VSeS (No. 187), on the lattice of WSeS by PBE+D3(BJ) => magnetic moment per atom 0.28 Bohr magnetons per atom
YNdO3 (P3m1), at 2 GPa by PBE => magnetic moment per atom 0.60 Bohr magnetons per atom
FeCoPtNi (Pmmm), -1.6% biaxial strain in the (010) plane by LDA => magnetic moment per atom 1.34 Bohr magnetons per atom; vs measured: unstrained Fe0.25Co0.25Ni0.25Pt0.25 (alloy, Fm-3m): saturation moment per atom = 1.456 μB (50 K, isothermal magnetization curve)
Fe2CoNi (Pmmm), +1% uniaxial strain along [010], other dimensions held by LDA => magnetic moment per atom 1.17 Bohr magnetons per atom